Simulation summary

Nb2CoZn (space group P4/mmm) by hybrid DFT (HSE06) -> bulk modulus B0 170 GPa
Pt5Co2Sn (space group I4/mmm), on the lattice of Ni5Co2Sn by DFT (r2SCAN) -> bulk modulus B0 670 GPa
Pb6SnSSe6 (space group R3m, No. 160) by DFT (PBEsol) -> bulk modulus B0 55 GPa
CaCoPdGe2 (space group I-4m2, No. 119) by DFT (r2SCAN) -> bulk modulus B0 94 GPa
MnTe (space group P6_3/mmc, No. 194) by CHGNet 0.3.0 (machine-learned potential) (remark: not the ground state) -> bulk modulus B0 58 GPa [measured: MnTe (F-43m): bulk modulus = 37 GPa (film, from Brillouin-scattering elastic constants)]
Co7Ni2 (space group P-31m) by MACE-MPA-0 (machine-learned potential) -> bulk modulus B0 209 GPa
La2ScTe (space group R-3m) by DFT (r2SCAN) -> bulk modulus B0 39 GPa
RaPtCl6 (space group R-3m) by DFT (PBEsol) -> bulk modulus B0 24 GPa
TiNbRh6In4 (space group Cmmm) by PET-MAD-S 1.6 (machine-learned potential) (remark: doubtful: it relaxed to a cell whose proportions differ from the given one's by over 8%) -> bulk modulus B0 151 GPa
Rb2TlBr3 (space group Immm, No. 71) by DFT (PBEsol) -> bulk modulus B0 16 GPa
Sc3Hf2N4 (space group R-3m) by PET-OMAD-S (machine-learned potential) -> bulk modulus B0 167 GPa
CaZrO3 (space group P4/mbm, No. 127) by DFT (PBEsol) -> bulk modulus B0 159 GPa [measured: CaZrO3 (Pnma): bulk modulus = 154 GPa]